Ba2H3NO6 in P-62m; SevenNet-0 (machine-learned potential); volume 13.8 Å³/atom; vs expt.: volume 13.09 Å³/atom (150 K, diffraction)
Fe2BiLaO6 in R3, (0001)-plane biaxial strain: +1.6%; PET-OMat-S (machine-learned potential); volume 13.0 Å³/atom
AlInCdO4 in R3m, 5 GPa; DFT-PBE; volume 12.3 Å³/atom
MnSe2O6 in P21/c, +1.5% uniaxial strain along [001]; DFT-PBEsol; volume 13.7 Å³/atom
CoCuSn2 in P-3m1, -1.5% biaxial strain in the (11-20) plane; DFT-PBEsol; volume 17.0 Å³/atom
ordered In0.25Ga0.75Sb in R3m, 4 GPa; DFT-PBE; volume 29.2 Å³/atom
MnTiPb2O6 in P4/mmm, (001)-plane biaxial strain: +2%; MACE-MPA-0 (machine-learned potential); volume 12.6 Å³/atom
ordered InP0.25As0.5Sb0.25 in P3m1; DFT-PBEsol; volume 29.0 Å³/atom